DFT results

At the DFT-PBEsol level, orthorhombic LaOsAl2 (space group Cmcm, No. 63) shows a calculated band gap of 0.00 eV.
At the DFT-r2SCAN level, monoclinic TiV4W8Hg2 (space group P2_1/m, No. 11) shows a volume of 16.2 Å³ per atom.
At the DFT-r2SCAN level, a rhombohedral C49O(13-41) slab (space group R3m, No. 160) (remark: may be polar) shows a surface energy of 4.00 J/m².
According to DFT-r2SCAN, a monoclinic Sr3Si2O7(010) slab (space group P2_1/c, No. 14) (remark: about 1.7 eV more on a face of like energy) has a semilocal ionisation energy of 4.89 eV and a semilocal electron affinity of 0.12 eV.
At the DFT-r2SCAN level, MnRh2ZnSb (space group P4/nmm) shows an energy of formation of -0.47 eV per atom.
According to DFT-r2SCAN, monoclinic Hf2TiO6 (space group P2_1/c, No. 14) has a density of 8.32 g/cm³, an energy above competing phases of 18 meV/atom and a cohesive energy of 7.45 eV/atom.
At the DFT-r2SCAN level, an orthorhombic Pd6Hg2Sb(010) slab (space group Cmmm, No. 65) shows a surface energy of 0.92 J/m².
According to DFT-r2SCAN, a neutral vacancy on the oxygen sublattice (V(O)) in tetragonal Y2Zn6Th2O6S7 (space group P-4m2, No. 115) has a change of the net moment by a vacancy of 0.00 μB.
According to DFT-r2SCAN, orthorhombic Ti8IrPt7Ge8 (space group Imm2, No. 44) (remark: the magnetic order is undecided) has a net moment of 0.03 μB per atom.
According to optB86b-vdW, orthorhombic NaLiTe (space group Pnma, No. 62) has a net moment of 0.00 μB per atom.
According to DFT-r2SCAN, orthorhombic ZrGe (space group Cmcm, No. 63) has a volume of 18.8 Å³ per atom.
At the DFT-r2SCAN level, rhombohedral CaThSb2 (space group R-3m, No. 166) shows a shear modulus of 32 GPa and a Young's modulus of 79 GPa.
At the r²SCAN+rVV10 level, TlBaCaY(C2O4)4·8H2O (space group I-4) shows a calculated band gap of 3.48 eV.
At the DFT-HSE06 level, cubic Ca6GeO8 (space group Fm-3m, No. 225) shows a net moment of 0.00 μB per atom.
According to DFT-r2SCAN, tetragonal KRu2S2 (space group I4/mmm, No. 139) (face: (0 0 1)) has a share of the equilibrium shape on {001} of 39 %.
Measurements on CuTe (Pmmn) find a formation enthalpy of -23.19 kJ/mol (powder, 298 K, high-speed emf). At the r²SCAN+D4 level, rhombohedral CuTe (space group R-3m, No. 166) shows an energy of formation of 0.01 eV per atom.
At the DFT-r2SCAN level, tetragonal Co11Ga (space group P4/mmm, No. 123) shows a shear modulus of 94 GPa and a Young's modulus of 243 GPa.
According to DFT-r2SCAN, monoclinic ordered HgIn0.5GaAl0.5S4 (space group C2, No. 5) has a bulk modulus of 40 GPa.
Experimentally, BaIrO3 (Pm-3m) has a volume of 13.79 Å³/atom (diffraction). At the DFT-r2SCAN level, hexagonal BaIrO3 (space group P6_3cm, No. 185) shows a volume of 14.9 Å³ per atom.
At the r²SCAN+rVV10 level, monoclinic ordered Ba1.5Sr0.5C3 (space group Cm, No. 8) shows a shear modulus of 19 GPa and a Young's modulus of 50 GPa.
According to r²SCANh, Cu16Mg8RuSi7Se24S8 (space group Cm) has a net moment of 0.00 μB per atom.
At the DFT-HSE06 level, Ca7Cu8ZnO16 (space group P-4m2) shows a volume of 11.7 Å³ per atom.
At the DFT-r2SCAN level, tetragonal ScFe2Co4Pt9 (space group P4/mmm, No. 123) (remark: the magnetic order is undecided) shows a net moment of 1.09 μB per atom.
According to r²SCAN+rVV10, monoclinic Ba24Th7PaSbS55 (space group Cm, No. 8) has an energy of formation of -2.01 eV per atom.
According to DFT-HSE06, monoclinic CaLa2ZrO6 (space group P2_1/c, No. 14) has an electronic permittivity of 4.03, a lowest optical vibration at Γ of 73 cm⁻¹ and a highest vibration at Γ, with the longitudinal shift of 667 cm⁻¹.
According to DFT-r2SCAN, Au3Ti7N5 (space group P3m1) has a density of 9.11 g/cm³, a cohesive energy of 5.89 eV/atom and a states at Fermi level of 0.545 per eV per atom.
According to DFT-r2SCAN, the (102) surface of CuGaSi2As4 (space group I-42m) has an ionization potential of 4.94 eV.
According to DFT-r2SCAN, tetragonal BaMgSbF (space group P4/nmm, No. 129) has an energy of formation of -2.21 eV per atom.
According to an optimally tuned hybrid (PBE-based), tetragonal Ti3GeO8 (space group P-4m2, No. 115) has a tuned share of exact exchange at short range of 24.1 % and a spread of the Wannier function that it's tuned on of 0.95 Å².
According to DFT-r2SCAN, Sc2Zr3N4 (space group R-3m) has a volume of 13.4 Å³ per atom.
At the DFT-r2SCAN level, orthorhombic ScAl2N3 (space group Immm, No. 71) shows an energy of formation of -1.58 eV per atom.
At the DFT-r2SCAN level, tetragonal Er8Os5Cu3 (space group P4/mmm, No. 123) shows an energy of formation of -0.32 eV per atom.